PBEsol gives fcc Ir a density of states N(E) averaged over approximately E_F ± 0.2 eV of 0.905 states/eV per atom, an average Fermi velocity of 7.937 10⁵ m/s and a m.p. of 2560 K. In experiments on it, the melting point is 2716 K (secondary reference point).

vdW-DF2 predicts that Sr3Ni2O5 [Immm] has a density of states N(E) averaged over approximately E_F ± 0.2 eV of 0.477 states/eV per atom, a spin polarization near the Fermi level of -57.89 % and a maximum spin magnetic moment on a single atom of 0.395 μB.

PBE predicts that ZrGa2-type TiAl2 has a density of states N(E) averaged over approximately E_F ± 0.2 eV of 0.448 states/eV per atom.

LAK predicts that TbH2 [Fm-3m] (remark: not the ground state; doubtful: the cells may differ in a second way, such as a distortion that only some of them made, so their differences needn't come from the stated change) has a density of states N(E) averaged over approximately E_F ± 0.2 eV of 2.560 states/eV per atom.

PBE predicts that SrCu2N2 [P2/m] has a density of states N(E) averaged over approximately E_F ± 0.2 eV of 0.721 states/eV per atom.

LDA (VWN) gives InAu2PbSn2 [No. 160] a density of states N(E) averaged over approximately E_F ± 0.2 eV of 0.370 states/eV per atom.

r²SCAN gives SnCdSe2 [No. 123] a density of states N(E) averaged over approximately E_F ± 0.2 eV of 0.163 states/eV per atom and an average Fermi velocity of 7.641 10⁵ m/s.

PBEsol+SOC gives a 2D slab of ZrSeTe (+1.6% uniaxial strain in its plane, at right angles to a shortest lattice vector) a density of states N(E) averaged over approximately E_F ± 0.2 eV of 0.256 states/eV per atom.

r²SCAN predicts that Pb3Ge5 [No. 6] has a density of states N(E) averaged over approximately E_F ± 0.2 eV of 0.272 states/eV per atom.

RPBE gives Sn2PbSi [No. 160] a density of states N(E) averaged over approximately E_F ± 0.2 eV of 0.147 states/eV per atom, an isotropic shear modulus μ (Hill approximation) of 20.33 GPa, a Hill Young's modulus E_H of 50.98 GPa, an elastic modulus C11 of 64.58 GPa, an elastic modulus C12 of 22.04 GPa and an elastic modulus C13 of 17.27 GPa.

PBE gives AlCu [No. 187] a density of states N(E) averaged over approximately E_F ± 0.2 eV of 0.238 states/eV per atom and an average Fermi velocity of 8.172 10⁵ m/s.

PBE gives TaWMo2P4 [No. 8] (-2% biaxial strain in the (100) plane) a density of states N(E) averaged over approximately E_F ± 0.2 eV of 0.472 states/eV per atom, an energy difference ΔE with respect to the unstrained lattice of 18.72 meV per atom and a direction-averaged in-plane stress σ_ip (positive for tension) of -10.38 GPa.

r²SCAN gives Pd2Au3Ag [No. 12] (-0.5% biaxial strain in the (001) plane) a density of states N(E) averaged over approximately E_F ± 0.2 eV of 0.313 states/eV per atom, an energy difference ΔE with respect to the unstrained lattice of 0.524 meV per atom and a direction-averaged in-plane stress σ_ip (positive for tension) of -1.128 GPa.

rSCAN gives RuNi [No. 156] a density of states N(E) averaged over approximately E_F ± 0.2 eV of 1.265 states/eV per atom.

revPBE predicts that PdCoPt3Ni3 [No. 115] has a density of states N(E) averaged over approximately E_F ± 0.2 eV of 1.217 states/eV per atom, a spin polarization near the Fermi level of -63.24 % and a maximum spin magnetic moment on a single atom of 2.039 μB.

PBEsol gives LaMg2Ge2 [No. 164] (on the lattice of LaAl2Ge2) a density of states N(E) averaged over approximately E_F ± 0.2 eV of 0.509 states/eV per atom, a directionally averaged bare plasma frequency of 4.596 eV, a Drude plasma frequency for light polarized in the basal plane of 4.622 eV, a c-axis Drude plasma frequency of 4.543 eV, a (ρλ)_avg over directions of 14.19 10⁻¹⁶ Ω m² and an in-plane ρ_0 × λ (⊥ c) of 14.05 10⁻¹⁶ Ω m².

rev-vdW-DF2 gives MoSi2-type CuZr2 a density of states N(E) averaged over approximately E_F ± 0.2 eV of 0.607 states/eV per atom.

PBEsol gives Ga2O3 [No. 115] (remark: doubtful) a density of states N(E) averaged over approximately E_F ± 0.2 eV of 0.081 states/eV per atom.

PBEsol predicts that HfTa3 [No. 65] (+3% uniaxial strain along [001], other dimensions held) has a density of states N(E) averaged over approximately E_F ± 0.2 eV of 1.528 states/eV per atom, an energy difference ΔE with respect to the unstrained lattice of 12.96 meV per atom and a uniaxial stress (tension positive) of 7.422 GPa.

rVV10 predicts that Fe2MnPt3Ni2 [Pmmm] (remark: not the ground state) has a density of states N(E) averaged over approximately E_F ± 0.2 eV of 0.890 states/eV per atom, a spin polarization near the Fermi level of -22.58 % and a maximum spin magnetic moment on a single atom of 3.148 μB.

PBE gives PdHgPb4 [No. 97] (+2% uniaxial strain along [001], other dimensions held) a density of states N(E) averaged over approximately E_F ± 0.2 eV of 0.422 states/eV per atom, an energy difference ΔE with respect to the unstrained lattice of 2.382 meV per atom and a uniaxial stress (tension positive) of 1.417 GPa.

PBEsol predicts that ordered Hf0.4Ti0.6N [No. 166] (+1% uniaxial strain along [0001]) has a density of states N(E) averaged over approximately E_F ± 0.2 eV of 0.384 states/eV per atom, an energy difference ΔE with respect to the unstrained lattice of 1.149 meV per atom and a uniaxial stress (tension positive) of 3.847 GPa.

PBEsol gives NiAs-type MoN [P63/mmc] (-1.6% biaxial strain in the (11-20) plane) a density of states N(E) averaged over approximately E_F ± 0.2 eV of 0.448 states/eV per atom, an average Fermi velocity of 7.124 10⁵ m/s and a direction-averaged in-plane stress σ_ip (positive for tension) of -12.63 GPa.

PBEsol predicts that InHgO [P4/mmm] (on the lattice of InNaO) has a density of states N(E) averaged over approximately E_F ± 0.2 eV of 0.360 states/eV per atom.

PBE+D3(BJ) gives GaS [No. 194] (started as NiAs type) a density of states N(E) averaged over approximately E_F ± 0.2 eV of 0.300 states/eV per atom and an average Fermi velocity of 7.323 10⁵ m/s.

WC predicts that In [No. 229] has a density of states N(E) averaged over approximately E_F ± 0.2 eV of 0.458 states/eV per atom and an average Fermi velocity of 15.21 10⁵ m/s.

LDA predicts that CoNi3Si4 [No. 6] has a density of states N(E) averaged over approximately E_F ± 0.2 eV of 0.277 states/eV per atom.

AM05 predicts that TiTaC2 [P4/mmm] has a density of states N(E) averaged over approximately E_F ± 0.2 eV of 0.301 states/eV per atom and an average Fermi velocity of 6.736 10⁵ m/s.

revTPSS predicts that WGe2 [No. 180] has a density of states N(E) averaged over approximately E_F ± 0.2 eV of 0.247 states/eV per atom.

LDA predicts that GaSb3Se3Te3 [No. 8] (remark: doubtful) has a density of states N(E) averaged over approximately E_F ± 0.2 eV of 0.054 states/eV per atom.

PBE+U predicts that CaLaAl8 [Cmmm] has a density of states N(E) averaged over approximately E_F ± 0.2 eV of 0.475 states/eV per atom.

PBE predicts that PtPdSi2 [No. 11] has a density of states N(E) averaged over approximately E_F ± 0.2 eV of 0.236 states/eV per atom.